Computed values

With HSE06@PBE, we obtain for the AlAsIn2P2(100) surface [Imm2] (4.2 Å film) a theoretical bandgap of 2.6 eV. Calculations on tetragonal MoO4Sr with HSE06@PBE yield a theoretical bandgap of 5.5 eV. Calculations on the GeMgN2(11-20) surface [P3m1] (8.1 Å film) with r2SCAN+D3(BJ) yield a theoretical bandgap of 1.2 eV. In experiments on GeMgN2 (Pna21), the band gap is 4.28 eV (film, optical transmittance). Calculations on Se2SnSr [R-3m] with LAK yield a theoretical bandgap of 1.7 eV. Calculations on Li2Pt3B [P4332] with DFT-LDA yield a theoretical bandgap of 0.0 eV. In the lab, it shows a band gap of 0 eV (a metal, no gap). Calculations on In3SbPAs [P3m1] with HSE06+D3(BJ) yield a theoretical bandgap of 0.0 eV. With r2SCAN+SOC, we obtain for the Pt2Si2Th(100) surface [P4/nmm] (8.5 Å film) a theoretical bandgap of 0.0 eV. Calculations on the Al2CO(11-20) surface [P-6m2] (5.2 Å film) with DFT (PBEsol) yield a theoretical bandgap of 1.8 eV. With HSE03, we obtain for BaO9Pb2Ti3 [P3m1] a theoretical bandgap of 3.6 eV. With HSE06 hybrid DFT, we obtain for the (11-20) surface of In2GaPAs2 [P3m1] (8.3 Å film) a theoretical bandgap of 1.8 eV. With HSE06 hybrid DFT, we obtain for the 2H delafossite AgCoO2(11-20) surface (7.1 Å film) a theoretical bandgap of 1.8 eV. With PBEsol+D3(BJ), we obtain for the ordered KCl0.5I0.5(11-20) surface [R-3m] (11.4 Å film) a theoretical bandgap of 3.8 eV. With PBE0@PBE, we obtain for the BaHgO2(11-20) surface [R-3m] (4.2 Å film) a theoretical bandgap of 4.9 eV. With HSE06 hybrid DFT, we obtain for the wurtzite AsGa(11-20) surface [P6_3mc] (6.0 Å film) a theoretical bandgap of 1.5 eV. As measured, bulk AsGa (zincblende, F-43m) has a band gap of 1.42 eV (300 K, spectroscopic ellipsometry). Calculations on the AgLaOS(100) surface [P4/nmm] (8.1 Å film) with HSE06@PBE yield a theoretical bandgap of 2.3 eV. With DFT (PBE), we obtain for the Ge3Ni2(10-10) surface [P-3m1] (7.0 Å film) a theoretical bandgap of 0.0 eV.